Simulation summary

As measured, AlGaO3 (alloy, R-3c) has a band gap of 6.45 eV (film, XPS energy-loss onset).
Q: What does LAK give for monoclinic AlGaO3 in C2/m?
A: The calculated band-gap energy is 4.44 eV.

Task: estimate the HSE03 result for the trigonal Mg₂Sb₂Yb (0001) surface in #164 (14.8 Å thick layer) (remark: 4f levels left out).
Answer: calculated band-gap energy 1.53 eV

In experiments on MoSSe (P3m1), the optical gap is 1.68 eV (film, 1 layer, photoluminescence).
Task: estimate the HSE06@PBE result for hexagonal MoSSe in #186.
Answer: calculated band-gap energy 1.12 eV

Q: What does HSE06@PBE give for monoclinic BiSbSeTe₂ in #12 (remark: doubtful: the step to a band edge, which was taken from another method's bands, may not hold here)?
A: The calculated band-gap energy is 0.00 eV.

Task: estimate the PW91 result for rhombohedral HfMgO₃ in #161.
Answer: calculated band-gap energy 5.39 eV

Task: estimate the rSCAN result for a (010)-oriented film of SiZr (ca. 8 Å thick).
Answer: calculated band-gap energy 0.00 eV

When bulk MnTe (NiAs type, P63/mmc) is measured, the optical gap is 1.3 eV (approximate value).
Q: What does LDA give for the α-MnTe (101̄0) surface (3.7 Å thick layer) (remark: not the ground state)?
A: The calculated band-gap energy is 0.00 eV.

Task: estimate the PBEsol result for the rhombohedral ordered Cd₀.₅Zn₀.₅Te (112̄0) surface in #160 (4.4 Å thick layer).
Answer: calculated band-gap energy 2.17 eV

Q: What does LDA give for the rhombohedral ordered AlP₀.₅As₀.₅ (112̄0) surface in #160 (9.9 Å thick layer)?
A: The calculated band-gap energy is 0.84 eV.

Task: estimate the PBEsol result for monoclinic HfSe₂TaTe₂ in #6.
Answer: calculated band-gap energy 0.00 eV

Q: What does PBE give for Sn2PbSeTe2 in P3m1?
A: The calculated band-gap energy is 0.19 eV.

Q: What does PBE0@PBE give for tetragonal O₆SnSr₂Zr in #87?
A: The calculated band-gap energy is 6.47 eV.